At the PBEsol+D3(BJ) level, a HgCdTe2(11-20) slab in No. 156 (9.2 Å film) shows a conduction band minimum below the vacuum level of 4.04 eV. At the r2SCAN level, the (11-20) surface of Zr4C3N in R-3m (5.0 Å film) shows a work function Φ of 3.34 eV. At the PBE level, Sb substituting for Si (site 1 of 3) in TaSi3C2Ge2 in Cm (1 in 9) shows a DOS within ~0.4 eV of E_F of 0.204 states/eV per atom. At the PBE level, NbTaC2 in No. 166 shows a DOS within ~0.2 eV of E_F of 0.334 states/eV per atom and a mean carrier speed at the Fermi energy of 7.663 10⁵ m/s. At the PBE level, a NiZr2(101) slab in No. 140 (6.0 Å film) (remark: doubtful: it includes the strain energy of another functional's geometry) shows a surface energy of 1.92 J/m². According to PBE+D3(BJ), a sheet of SnHfSe3Te in No. 8 (1 layer) has a formation enthalpy of -0.62 eV atom⁻¹. Measurements on Fe0.25Co0.25Ni0.25Pt0.25 (alloy, Fm-3m) find a saturation moment per atom of 1.464 μB (magnetization isotherm at 50 K). According to r2SCAN, FeCoPtNi in P4mm has a magnetic moment of 1.46 μB per atom. At the HSE06 level, a zirconium titanate(001) slab in No. 4 (10.3 Å film) shows a conduction band minimum below the vacuum level of 1.37 eV. At the LDA level, the (11-20) surface of YScAlN3 in P3m1 (7.9 Å film) shows a calculated band gap E_g of 0.63 eV. According to PBE, a v(Ga)⁰ center in TiGa2O5 in No. 15 (32-atom cell) has an average outward breathing displacement of the defect's nearest neighbours of 0.225 Å and a largest host-atom relaxation distance of 0.367 Å. According to rVV10, a ZrHfN2(110) slab in No. 123 (11.3 Å film) (remark: doubtful: it includes the strain energy of another functional's geometry) has a surface energy of 1.65 J/m². At the PBEsol0 level, a N(O) center (site 1 of 2) in Nb2LiNaO6 in No. 146 (1 in 24) shows a calculated energy of the lowest unoccupied state relative to the highest occupied state of 3.062 eV, a total magnetic moment per cell of 1 μB and a largest atomic spin magnetic moment of 0.617 μB. According to rev-vdW-DF2, a sheet of CdCl2-type cobalt dichloride (2 layers) has a cleavage energy E_cl of 0.24 J/m². According to r2SCAN, a neutral Si vacancy (site 1 of 3) in Ti2Si3C5 in P3m1 (30-atom cell, from the pure elements) has an E_form of 7.24 eV. In experiments on GeSe (Pnma), the band gap is 1.08 eV (indirect). According to HSE06, orthorhombic germanium monoselenide has a calculated band gap E_g of 1.12 eV. At the HSE06 level, a sheet of GST124 in No. 160 (2 layers) (remark: doubtful: the gap is so narrow that the bands may be crossed or inverted) shows a calculated band gap E_g of 0.13 eV.